PbCdH4 (lead cadmium hydride) [P4/mmm], at 2 GPa by PET-OMAD-S (machine-learned potential) -> volume 11.7 Å³ per atom
rock salt LiCl [Fm-3m], +2% biaxial strain in the (110) plane by DFT-PBEsol -> theoretical minimum direct energy gap 6.110 eV; vs experiment: unstrained LiCl (Fm-3m): band gap 9.4 eV
ordered TiNCl0.5Br0.5 [Pmm2] by MACE-MPA-0+D3(BJ) (machine-learned potential) -> GH 31.90 GPa, Hill-averaged Young's modulus 77.69 GPa, νH 0.218
W2Ta intermetallic [I4/mmm] by DFT-PBE -> volume 16.6 Å³ per atom